First-principles data

| formula | space group | system | functional | remark | result | lab value |
|---|---|---|---|---|---|---|
| (210)-oriented NiSi2 surface | Fm-3m | outer planes as cut: Si2/Ni/Si2/Ni at depths of 0.0/0.6/1.2/1.8 Å | r2SCAN+rVV10//rev-vdW-DF2 | not checked against measurements | E_vac − EF 4.89 eV | NiSi2 (Fm-3m): work function = 5.03 eV |
| bare C54-TiSi2(001) | - | - | r2SCAN+rVV10 | the thin slab distorts; the surface is metastable, as it has a lower form | E_vac − EF 3.84 eV | - |
| I/Cu(111) at 0.25 ML coverage | - | - | GGA-PBEsol | the added element's arrangement is assumed | E_vac − EF 4.62 eV | - |
| Ta(110) with Ir on 1/4 of the lattice sites of the first layer | - | - | RPBE | the added element's arrangement is assumed | E_vac − EF 4.35 eV | - |
| Ru(0001) with Bi on 1/4 of the lattice sites of the first layer | - | - | r2SCAN+rVV10 | the slab's magnetism may be an artefact; the clean slab's structure differs between functionals; the added element's arrangement is assumed | E_vac − EF 4.18 eV | - |
| (10-10)-oriented WAl5 surface | P6322 | outer planes as cut: Al4/Al3W/Al3W/Al4 at depths of 0.0/1.4/2.8/4.2 Å | rev-vdW-DF2 | not checked against measurements | E_vac − EF 3.95 eV | - |
| (210)-oriented RhAl surface | Pm-3m | outer planes as cut: Rh/Al/Rh/Al at depths of 0.0/0.7/1.3/2.0 Å | RPBE//rev-vdW-DF2 | not checked against measurements | E_vac − EF 4.17 eV | - |
| Ir(111) with a quarter monolayer of N | - | - | GGA-PBEsol | the added element's arrangement is assumed | E_vac − EF 5.78 eV | - |
| (11-21)-oriented Ni2Al3 surface | P-3m1 | outer planes as cut: Ni/Al/Al/Ni at depths of 0.0/0.4/0.9/1.3 Å, axes: 4.0 × 4.0 × 4.9 Å | optB88-vdW//rev-vdW-DF2 | not checked against measurements | E_vac − EF 4.40 eV | - |
| (110)-oriented PtAl2 surface | Fm-3m | - | r2SCAN+rVV10//rev-vdW-DF2 | not checked against measurements | E_vac − EF 4.63 eV | - |
| (101)-oriented NiSi surface | Pnma | outer planes as cut: Ni/Ni/Ni/Ni at depths of 0.0/0.1/1.4/1.5 Å, axes: 5.2 × 3.4 × 5.6 Å | optB88-vdW//rev-vdW-DF2 | not checked against measurements | E_vac − EF 4.34 eV | NiSi (Pnma): work function = 4.84 eV (approximate value) |
| (110)-oriented NbC surface | Fm-3m | slab with a stepped cut, 15.8 Å thick, in-plane periodicity 4.48 Å by 6.34 Å | r²SCAN | may depend on the slab's thickness; r2SCAN probably overstates the clean faces' magnetism | E_vac − EF 3.64 eV | NbC (Fm-3m): work function = 4.02 eV (298 K) |
| (223)-oriented Rh surface | Fm-3m | unreconstructed (111) vicinal | GGA-PBEsol | not checked against measurements | E_vac − EF 5.09 eV | Rh (fcc, Fm-3m): work function = 4.8 eV (photoelectric) |
| Pt | Fm-3m | cleavage fracture on a (111) plane decorated with Ru_Pt substitutional defects, 3.72 Ru atoms/nm² (1 per 4 primitive surface cells), charge-neutral supercell, cleaved between atomic layers 2.27 Å apart, Ru on the relaxed cleavage surface | r²SCAN | a lower, probably false magnetic state was set aside | E_vac − EF (of the face with Ru) 5.61 eV | - |
| (112)-oriented MoSi2 surface | I4/mmm | outer planes as cut: Mo/Si/Si/Mo at depths of 0.0/0.6/1.3/2.0 Å, axes: 3.2 × 3.2 × 7.9 Å | rev-vdW-DF2 | not checked against measurements | E_vac − EF 3.82 eV | MoSi2 (I4/mmm): work function = 4.73 eV |
| NiAl | Pm-3m | (210) surface, unreconstructed, vicinal to (110), lowest-energy edge termination in PBEsol at midway chemical potentials, whose least coordinated atom is Al with 8 neighbours, with 0.5 more Al atoms per period than the crystal and its terraces would have | LDA on rescaled PBEsol geometries | not checked against measurements | E_vac − EF 4.51 eV | NiAl (CsCl structure (B2), Pm-3m): work function = 4.81 eV ((110) face, photoemission low-energy cutoff) |